We ran DFT (PBE) on SnCd2Se2Te [#71] and found that its density of states within about 0.2 eV of the Fermi energy is 0.193 states/eV per atom.
When a sheet of IrO2 (iridium oxide) (biaxial in-plane strain ε = +2%) is calculated with DFT (r2SCAN), the mean distance to the closest neighbouring atom is 2.035 Å, the vertical distance between the top and bottom atoms is 1.729 Å, the distance from oxygen to the closest atom in its first coordination shell is 2.035 Å and the longest O–neighbour distance in the first coordination sphere is 2.035 Å.
We ran DFT (PBE) on Sr2TiMnO6 [#123] (sheared by +3% between the [110] and [001] axes) (remark: not the ground state) and found that its highest spin moment of any atom is 2.586 Bohr magnetons.
When W2TeO9 [P4/mmm] (+2% biaxial strain in the (001) plane) is calculated with DFT (r2SCAN) (remark: doubtful: the gap is so narrow that the bands may be crossed or inverted), the theoretical band gap Eg is 0.12 eV.
We ran MACE-MPA-0 (machine-learned potential) on ZrAu4 [#62] (sheared by +3.38% between the [100] and [010] axes) and found that its E_strain is 2.122 meV atom⁻¹ and its shear stress τ is 1.088 GPa.
When PbRuO3 [#74] is calculated with DFT (PBE), the density of states within about 0.4 eV of the Fermi energy is 0.582 states/eV per atom, the DOS spin polarization near EF is -27.95 % and the highest spin moment of any atom is 0.888 Bohr magnetons.
When a sheet of ordered FeS0.5Se0.5 is calculated with DFT (PBEsol) (remark: doubtful), the distance from iron to the closest atom in its first coordination shell is 2.135 Å.
We ran PBE+D3(BJ) on HgGeN2 [#187] and found that its V/N is 16.2 Å³/atom.
When CdI2-type germanium diselenide (at the lattice parameters of SnSe2) is calculated with vdW-DF-C09, the frequency of the lowest Γ-point optical mode (negative values denote imaginary frequencies) is 111.6 cm^-1.
We ran HSE06@PBE on BN (boron nitride) [#187] (at p = 1 GPa) and found that its theoretical minimum direct band gap is 5.759 eV. When BN (hexagonal (layered), P63/mmc) is measured, the smallest direct gap is 6.42 eV (film, 300 K, photocurrent excitation spectroscopy).
We ran HSE06@PBE on a sheet of GeSe (germanium selenide) (at the lattice parameters of GeS) and found that its electron affinity (EA) is 3.46 eV.
When Sn (tin) [#71] is calculated with r2SCAN+SOC (remark: doubtful: it includes the strain energy of another functional's geometry), the ΔE with respect to the β-tin structure is 107.3 meV atom⁻¹.
When NaHMn2O5 [#8] is calculated with DFT (PBE) (remark: not the ground state), the avg. 1NN shell distance (Mn site) is 1.919 Å.
We ran DFT (PBEsol) on Fe2AsBr [P-6m2] and found that its magnetic moment is 0.92 Bohr magnetons per atom.
We ran r2SCANh on Sc3InGa2N6 [#156] (-3.6% (0001) biaxial strain, out-of-plane dimension fixed) and found that its theoretical minimum direct band gap is 2.450 eV.
We ran PBEsol+D3 on a sheet of GaTe (gallium telluride) (uniaxial ΔL/L0 = +4% along the in-plane direction orthogonal to a shortest lattice vector) and found that its hole effective mass (harmonic mean over directions) is 0.348 m_0.
We ran GFN1-xTB (tight binding) on ordered W0.5Mo0.5Se2 [#187] (+2% biaxial strain parallel to (0001)) (remark: doubtful: it relaxed to a cell whose proportions differ from the given one's by over 8%) and found that its frequency of the lowest Γ-point optical mode (negative values denote imaginary frequencies) is 18.10 cm^-1.
When SnGeSi4N8 [#6] is calculated with GFN1-xTB (tight binding) (remark: doubtful), the hole effective mass (harmonic mean over directions) is 2.124 m_0.
We ran DFT (PBE) on PtPd2NiSi4 [#6] (+2% (001) biaxial strain, out-of-plane dimension fixed) and found that its density of states within about 0.2 eV of the Fermi energy is 0.300 states/eV per atom, its E_strain is 11.77 meV atom⁻¹ and its ⟨σ∥⟩ (tension positive) is 6.211 GPa.
When a sheet of GeS (germanium monosulfide) (uniaxial ΔL/L0 = +1.2% along the in-plane direction orthogonal to a shortest lattice vector) is calculated with DFT (PBEsol) (remark: without LO-TO splitting), the highest optical phonon frequency at Γ is 337 cm^-1.
We ran MS2 on Ag3Pt [#221] (+1.5% biaxial strain parallel to (001)) and found that its avg. Fermi velocity vF is 8.460 10⁵ m/s.
When InGa2AlO6 [#8] (+0.5% biaxial strain parallel to (100)) is calculated with DFT (PBE), the longest In–neighbour distance in the first coordination sphere is 2.231 Å and the strain component in the direction normal to (100) is -0.606 %.
When rock-salt TiN [Fm-3m] is calculated with PET-OMAD-S (machine-learned potential), the V/N is 9.3 Å³/atom. As measured, it has a volume of 9.49 Å³/atom (diffraction).
When fluorite-type cobalt disilicide (+1% biaxial strain parallel to (001)) is calculated with DFT (LDA), the density of states within about 0.2 eV of the Fermi energy is 0.335 states/eV per atom, the avg. Fermi velocity vF is 7.567 10⁵ m/s, the E_strain is 1.921 meV atom⁻¹ and the ⟨σ∥⟩ (tension positive) is 2.411 GPa.